When trigonal ScInAlN₃ (P3m1, no. 156) (under uniaxial strain of +2.4% in the [0001] direction) is calculated with SevenNet-l3i5 (machine-learned potential), the volume is 14 Å³/atom.

When PbSnTe2 (P4/mmm) is calculated with revTPSS, the volume is 33 Å³/atom.

When Sc3Cu3SeS5 (P31m) is calculated with PET-OMat-S (machine-learned potential), the volume is 19 Å³/atom.

When tetragonal In₂Pt (I4/mcm, no. 140) is calculated with DFT-PBEsol, the volume is 20 Å³/atom. Experimentally, In2Pt (Fm-3m) has a volume of 21.37 Å³/atom (diffraction).

We ran DFT-PBEsol on cubic NaBaZrNbO₆ (F4̄3m, no. 216) and found that its volume is 14 Å³/atom.

When monoclinic TiMo₄ (C2/m, no. 12) (biaxial ε_∥ = +2%, (010) plane) is calculated with EAM (force field), the volume is 16 Å³/atom.

We ran r2SCAN+D3(BJ) on monoclinic Sb₂AsS₂ (C2/m, no. 12) and found that its volume is 24 Å³/atom. Experiment gives it a volume of 24.04 Å³/atom (diffraction).

When TaMo3Se6Te2 (Cm) (-2% uniaxial strain along [100]) is calculated with rVV10, the volume is 23 Å³/atom.

We ran r2SCAN+D3(BJ) on rhombohedral MgNSe₃ (R3̄, no. 148) and found that its volume is 20 Å³/atom.

We ran rVV10 on orthorhombic carbon dioxide (Pbcn, no. 60) (under an applied pressure of 6 GPa) and found that its volume is 11 Å³/atom. When CO2 (Pa-3) at ambient pressure is measured, the volume is 14.82 Å³/atom (150 K, diffraction).

When cubic Fe₂Al₃Si (Fd3̄m, no. 227) is calculated with DFT-PBEsol, the volume is 13 Å³/atom.

When ScInN2 (P3m1) (-3.6% uniaxial strain along [0001]) is calculated with DFT-PBEsol, the volume is 14 Å³/atom.

We ran DFT-HSE06 on GaAlSTeSe (P1) (P1 order with 36% unlike pairs) and found that its volume is 27 Å³/atom.

We ran CHGNet 0.3.0 (machine-learned potential) on hexagonal UCuSn (P6₃/mmc, no. 194) (biaxial ε_∥ = +3%, (0001) plane) and found that its volume is 20 Å³/atom.

We ran DFT-HSE06 on trigonal RbAg₂TlSe₂ (P3̄m1, no. 164) (P3̄m1 chemical order, 62% hetero-pairs) and found that its volume is 29 Å³/atom.

We ran PET-OMat-S (machine-learned potential) on monoclinic NbMoTi₄Si₂C₈ (Pm, no. 6) and found that its volume is 13 Å³/atom.

When TaCo3Si5 (I-4m2) is calculated with PET-OMat-S (machine-learned potential), the volume is 14 Å³/atom.

We ran DFT-HSE06 on trigonal B₆P₃AsSb₂ (P3m1, no. 156) and found that its volume is 14 Å³/atom.

When orthorhombic gallium(II) oxide (Imm2, no. 44) is calculated with CHGNet 0.3.0 (machine-learned potential), the volume is 16 Å³/atom.

When tetragonal platinous sulfide (P4₂/m, no. 84) (biaxial ε_∥ = -1%, (100) plane) is calculated with DFT-r2SCAN, the volume is 17 Å³/atom. As measured, unstrained PtS (P42/mmc) has a volume of 18.36 Å³/atom (diffraction).

When TiVCSi (P-3m1) (-0.8% uniaxial strain along [0001]) is calculated with PET-OMAD-S (machine-learned potential), the volume is 12 Å³/atom.

We ran SCAN+rVV10 on Mn2CuGe (P4/mmm) (spins parallel) and found that its volume is 13 Å³/atom.

We ran DFT-PBEsol on Cs2LiRhF6 (P-3m1) (+2% uniaxial strain along [11-20]) and found that its volume is 17 Å³/atom.

We ran DFT-HSE06 on NaAg2AlH6 (Fm-3m) and found that its volume is 11 Å³/atom.

When WC-type molybdenum monocarbide is calculated with HISS, the volume is 10 Å³/atom.

We ran DFT-PBEsol on Heusler FeCo₂Ga (biaxial ε_∥ = +1.6%, (001) plane) and found that its volume is 11 Å³/atom. As measured, unstrained FeCo2Ga (Fm-3m) has a volume of 11.80 Å³/atom (diffraction).

We ran rev-vdW-DF2 on trigonal Hf₃TaSe₈ (P3̄m1, no. 164) and found that its volume is 24 Å³/atom.

When tetragonal Sr₂TeSe₂ (I4/mmm, no. 139) is calculated with DFT-PBEsol, the volume is 30 Å³/atom.

We ran DFT-r2SCAN on MoMnFeZn (F-43m) (remark: doubtful) and found that its volume is 14 Å³/atom.

We ran DFT-HSE06 on tetragonal Ta₄RhSn (I422, no. 97) and found that its volume is 18 Å³/atom.

When orthorhombic CH₃GeNO (Pnma, no. 62) is calculated with rVV10, the volume is 12 Å³/atom.

When Mg2Pb2S2TeSe (Pm) is calculated with PET-OMat-S (machine-learned potential), the volume is 32 Å³/atom.